{"formula": "La3Fe5SnO14", "sg": "P321", "xc": "r2SCAN", "largest single-site spin moment (m_max) [Bohr magnetons]": 4.020}
{"formula": "CaMn2Sb2", "sg": "No. 164", "xc": "LDA", "largest single-site spin moment (m_max) [Bohr magnetons]": 3.750, "measured": "ordered moment = 3.4 μB (for Mn, neutron diffraction)"}
{"formula": "MnFePd", "sg": "I4mm", "case": "+3.6% shear strain between [001] and [100]", "xc": "PBE", "remark": "doubtful: differences from other cells or methods may come from unequal k-meshes, smearings or other settings", "largest single-site spin moment (m_max) [Bohr magnetons]": 2.547}
{"formula": "CsK2MnF5", "sg": "P4/mbm", "xc": "r2SCAN", "largest single-site spin moment (m_max) [Bohr magnetons]": 4.520}
{"formula": "thortveitite-type Mn2P2O7", "sg": "C2/m", "xc": "PBE", "largest single-site spin moment (m_max) [Bohr magnetons]": 4.432}
{"formula": "HfVO4", "sg": "No. 115", "xc": "AM05", "largest single-site spin moment (m_max) [Bohr magnetons]": 1.023}
{"formula": "VNbO4", "sg": "No. 44", "xc": "PBE", "largest single-site spin moment (m_max) [Bohr magnetons]": 1.604}
{"formula": "BaMnSb2", "sg": "I4/mmm", "case": "+2.4% biaxial strain in the (100) plane", "xc": "PBEsol", "largest single-site spin moment (m_max) [Bohr magnetons]": 3.661, "ΔE vs. the undeformed cell [meV/atom]": 7.665, "average in-plane stress (tensile positive) [GPa]": 1.815, "measured": "BaMnSb2 (I4/mmm): ordered moment = 3.95 μB (for Mn, at 4 K, by neutron diffraction, on a single crystal)"}
{"formula": "CaFeSi2O6", "sg": "C2/c", "case": "-2.25% uniaxial strain along [001]", "xc": "r2SCAN+rVV10", "remark": "doubtful: the cells may be in different spin or electronic states, so their differences needn't come from the stated change", "largest single-site spin moment (m_max) [Bohr magnetons]": 3.665}
{"formula": "LaCeO3", "sg": "No. 156", "case": "(0001)-plane biaxial strain: +0.8%", "xc": "PBEsol+D3(BJ)", "largest single-site spin moment (m_max) [Bohr magnetons]": 0.784}
{"formula": "BaFe2V2O9", "sg": "No. 36", "xc": "PBE+U", "largest single-site spin moment (m_max) [Bohr magnetons]": 4.190}
{"formula": "ordered In0.5Ga0.5VO4", "sg": "No. 164", "xc": "PBE+U", "largest single-site spin moment (m_max) [Bohr magnetons]": 0.000}
{"formula": "WNi2Si3", "sg": "No. 26", "xc": "PBE", "largest single-site spin moment (m_max) [Bohr magnetons]": 0.000}
{"formula": "MnCl2", "sg": "No. 12", "case": "+4.5% [010]/[100] shear strain", "xc": "r2SCAN", "largest single-site spin moment (m_max) [Bohr magnetons]": 4.412}
{"formula": "NiMnO3", "sg": "No. 146", "xc": "PBEsol+U", "largest single-site spin moment (m_max) [Bohr magnetons]": 2.997, "measured": "NiMnO3 (R-3): ordered moment = 2.2 μB (for Mn, neutron diffraction)"}
{"formula": "CoCdSn4", "sg": "I4/mcm", "xc": "PBE", "largest single-site spin moment (m_max) [Bohr magnetons]": 0.390}